Simulation summary

## tetragonal palladium silver antimonide Pd6AgSb (space group P4/mmm), neutral silver monovacancy, 32-atom cell, from the pure elements
r2SCAN results
ΔE_f: 1.51 eV

## InNbO4 (space group P2/c), Ag substituting for Nb, 1 in 4
mBEEF results
remark: doubtful: it includes the strain energy of another functional's geometry
energy of substitution: 12.28 eV

## Co2HfSi2 (space group I4/mmm), Cu substituting for Co, 1 in 10
PBEsol results
electronic DOS in a window of about ±0.4 eV centered on the Fermi energy: 0.578 states/eV per atom

## Ta3W2C5 (space group Immm), (010) surface, 6.6 Å film
r2SCAN results
electronic DOS in a window of about ±0.2 eV centered on the Fermi energy: 0.520 states/eV per atom

## orthorhombic intermetallic Sc4ZrNi2Bi (space group Fmmm), magnesium-on-bismuth substitution, 1 in 4
mBEEF results
electronic DOS in a window of about ±0.4 eV centered on the Fermi energy: 1.034 states/eV per atom

## La2Pd5P2 (space group P4/mmm), neutral P interstitial, 36-atom cell, from the pure elements
PET-OMAD-S (machine-learned potential) results
ΔE_f: -0.89 eV

## tetragonal intermetallic Sr2CaAu2 (space group P4/mbm)
r2SCAN results
electronic DOS in a window of about ±0.4 eV centered on the Fermi energy: 0.565 states/eV per atom

## triclinic manganese bismuth sulfide MnBi2S4 (space group P-1), iron-on-manganese substitution (site 2 of 2), 1 in 4
MACE-MPA-0 (machine-learned potential) results
remark: not the ground state
energy of substitution: 1.22 eV

## triclinic Fe2Sb2SeS (space group P-1)
PBEsol results
heat of formation: -0.43 eV per atom

## Al7As4Sb3 (space group Imm2), neutral Al vacancy (site 1 of 4), 28-atom cell
HSE06 results
remark: doubtful: the moment doesn't fit the electron count, so bands are partly filled on this k-mesh
calculated maximum bandgap in the neighbourhood of the Fermi energy: 0.941 eV
calculated highest occupied to lowest unoccupied eigenvalue gap: 0.000 eV
net spin magnetisation per cell: 0.750 Bohr magnetons
highest spin magnetic moment among all atomic sites: 0.212 Bohr magnetons
measured: Al7As4Sb3 (alloy, F-43m): band gap 1.64 eV (film, photocurrent spectrum)

## orthorhombic lanthanum scandium rhodium germanide La2ScRh4Ge3 (space group C222), arsenic-on-germanium substitution (5-fold site), 1 in 9
r²SCAN+SOC results
electronic DOS in a window of about ±0.4 eV centered on the Fermi energy: 0.578 states/eV per atom

## tetragonal yttrium tungsten oxide YW4O12 (space group I4/mmm), neutral tungsten self-interstitial, 34-atom cell
PBEsol results
electronic DOS in a window of about ±0.4 eV centered on the Fermi energy: 0.366 states/eV per atom

## tetragonal aluminum indium gallium arsenide AlInGa2As4 (space group P-42m)
GW (G0W0 from PBE) results
calculated band gap: 1.15 eV

## hexagonal intermetallic Y6NiSn2 (space group P-62m), neutral nickel antisite on the tin site, 27-atom cell
HSE06 results
electronic DOS in a window of about ±0.4 eV centered on the Fermi energy: 0.546 states/eV per atom
near-E_F spin polarization: 25.40 %
highest spin magnetic moment among all atomic sites: 0.660 Bohr magnetons

## monoclinic tantalum niobium molybdenum carbide Ta5Nb2MoC8 (space group C2/m)
PBEsol results
electronic DOS in a window of about ±0.4 eV centered on the Fermi energy: 0.330 states/eV per atom

## ZnAl4As4Se (space group R3m)
HSE06 results
electron effective mass: 0.33 m_0

## monoclinic TlThTe2Br(110) surface (space group P21/m), 8.0 Å film
r²SCAN+SOC results
calculated minimum vertical band gap: 1.835 eV

## cubic intermetallic Pt7In (space group Fm-3m), silver-on-indium substitution, 1 in 4
HSE06 results
remark: doubtful
energy of substitution: 1.72 eV

## monoclinic Sc8As3Se4 (space group C2/m)
r²SCAN+SOC results
electronic DOS in a window of about ±0.4 eV centered on the Fermi energy: 0.468 states/eV per atom

## monoclinic W2NbSSe5 (space group Cm)
GFN1-xTB (tight binding) results
electronic DOS in a window of about ±0.4 eV centered on the Fermi energy: 0.519 states/eV per atom

## PbFCl-type BaFCl, neutral fluorine monovacancy, 24-atom cell, from the pure elements
LDA results
remark: doubtful: it includes the strain energy of another functional's geometry
ΔE_f: 7.26 eV

## CdI2-type CaI2
GW (G0W0 from PBEsol) results
calculated band gap: 5.92 eV
measured: band gap 6.0 eV

## Mg3Zr2Ga3 (space group Pmmm), Cd substituting for Mg (site 1 of 3), 1 in 12
HSE06 results
energy of substitution: -0.12 eV

## triclinic barium lanthanum ruthenium oxide Ba2LaRuO6 (space group P-1)
HISS results
remark: not the ground state
calculated maximum bandgap in the neighbourhood of the Fermi energy: 3.192 eV
calculated highest occupied to lowest unoccupied eigenvalue gap: 3.192 eV

## Rb2K2Cd2SnSi (space group Amm2)
PET-OMat-S (machine-learned potential) results
polycrystalline shear modulus in the Voigt-Reuss-Hill approximation: 6.65 GPa
Hill Young's modulus E_H: 17.03 GPa
largest normal-mode wavenumber at the simulation cell's Brillouin-zone center: 275.9 1/cm
formation energy referenced to the Amm2 phases of RbKCdSn and RbKCdSi: 0.302 meV atom⁻¹
Poisson's ratio ν_H in the Hill approximation: 0.280
longitudinal sound velocity v_l (polycrystalline): 2.559 km s⁻¹

## 2H-SiC, lead-on-silicon substitution, 4.17% Pb
HSE06 results
cell length a: 3.095 Å
unit-cell parameter c: 5.080 Å
avg. dopant–NN distance (4 neighbors): 2.151 Å
per-atom volume change ΔV/V_0: 2.462 %

## tetragonal intermetallic Ti3Ag (space group P4/nmm), cadmium-on-silver substitution, 1 in 8
HSE06 results
electronic DOS in a window of about ±0.4 eV centered on the Fermi energy: 0.767 states/eV per atom

## tetragonal intermetallic MoFe2Pt3(110) surface (space group P4/mmm), 3.8 Å film
PBEsol+SOC results
total magnetic moment per atom: 1.17 Bohr magnetons per atom

## cubic intermetallic CrRuIrGa (space group F-43m)
PET-OMat-S (machine-learned potential) results
remark: not the ground state
volume: 13.8 Å³ per atom

## Nb2RhAl3 (space group P63/mmc), (10-10) surface, 9.0 Å film
HSE06 results
calculated band gap: 0.00 eV

## orthorhombic intermetallic Ba2Pt3PdGa4 (space group C222)
WC results
electronic DOS in a window of about ±0.4 eV centered on the Fermi energy: 0.538 states/eV per atom

## monoclinic AlGa3N3As (space group Pm), mercury-on-gallium substitution (site 4 of 6), 1 in 12
r²SCAN+SOC results
electronic DOS in a window of about ±0.4 eV centered on the Fermi energy: 0.043 states/eV per atom